Computed values

With r2SCAN meta-GGA, we obtain for Na3La2YGe3 (space group Amm2) a net spin moment of 0.0 μB/atom.
With DFT (PBE), we obtain for ThCr2Si2-type BaRu2As2 a net spin moment of 0.0 μB/atom.
Calculations on Cr3OsO8 (space group Cmmm, orthorhombic) with r2SCAN meta-GGA yield a net spin moment of 0.0 μB/atom.
With r2SCAN meta-GGA, we obtain for triiron nitride (Fe3N) (space group C222_1, orthorhombic) a net spin moment of 0.0 μB/atom. As measured, Fe3N (P6322) has a net moment of 1.5 μB/atom.
With DFT (PBE), we obtain for LiGdSn (space group F-43m) a net spin moment of 0.0 μB/atom.
With r2SCAN meta-GGA, we obtain for Na4LiCoS4 (space group I222, orthorhombic) a net spin moment of 0.0 μB/atom.
With r2SCAN+U, we obtain for NaCuMnO4 (space group P2_1/m, monoclinic) (remark: the magnetic order is undecided) a net spin moment of 0.1 μB/atom.
Calculations on Na3Mn5O10 (space group C2/m, monoclinic) with r2SCAN+U yield a net spin moment of 0.0 μB/atom.
Calculations on NaBaH3 (space group I4/mcm) with r2SCAN meta-GGA yield a net spin moment of 0.0 μB/atom.
Calculations on La2ReN3 (space group Immm) with r2SCAN meta-GGA yield a net spin moment of 0.0 μB/atom.
Calculations on Li3AlSiO5 (space group Cm, monoclinic) with r2SCAN meta-GGA yield a net spin moment of 0.0 μB/atom.
With DFT (PBE), we obtain for AgAu2InI6 (space group I-4) a net spin moment of 0.0 μB/atom.
With DFT (PBE), we obtain for YTaOs2 (space group Fm-3m, cubic) a net spin moment of 0.0 μB/atom.
Calculations on cesium tellurium bromide (Cs2TeBr6) (space group P-3m1, trigonal) with r2SCAN+rVV10 yield a net spin moment of 0.0 μB/atom.
With r2SCAN meta-GGA, we obtain for SrMgSi (space group Pnma) a net spin moment of 0.0 μB/atom.
With r2SCAN meta-GGA, we obtain for Ca2Au3Zn14 (space group R-3m, rhombohedral) a net spin moment of 0.0 μB/atom.